Computed values

Calculations on Li6Ni2O7 (space group P-1) with r2SCAN+U yield a V/N of 8.4 Å³/atom.
With r2SCAN, we obtain for La2ScCrS6 (space group P21/c, #14) a V/N of 21.6 Å³/atom.
Calculations on Na2Cr3Cl8 (space group C2/m) with r2SCAN+U+rVV10 yield a V/N of 23.4 Å³/atom.
With r2SCAN, we obtain for Mg4NiRh5 (space group P4/mmm) a V/N of 14.3 Å³/atom.
Calculations on Sc3TiTa3N8 (space group R-3m, #166) with r2SCAN yield a V/N of 11.2 Å³/atom.
Calculations on LaAlTe3 (space group C2/m, #12) with r2SCAN+rVV10 yield a V/N of 32.9 Å³/atom.
Experiment gives K3NbO(HF2)F5 (C2/c) a volume of 16.28 Å³/atom (diffraction). Calculations on K3NbO(HF2)F5 (space group C2/c) with r2SCAN yield a V/N of 16.0 Å³/atom.
Experimentally, Bi2O3 (P-421c) has a volume of 16.91 Å³/atom (diffraction). With r2SCAN, we obtain for Bi2O3 (space group P1) a V/N of 17.4 Å³/atom.
With r2SCAN+U+rVV10, we obtain for TlNiIrCl6 (space group P312, #149) a V/N of 25.8 Å³/atom.
With r2SCAN+U, we obtain for pyroxene CaCoGe2O6 a V/N of 12.0 Å³/atom.
With r2SCAN, we obtain for DyFeGe2 (space group P21/m, #11) a V/N of 18.1 Å³/atom.
With r2SCAN, we obtain for Ba2Pt4CuGe3 (space group P-4m2, #115) a V/N of 20.6 Å³/atom.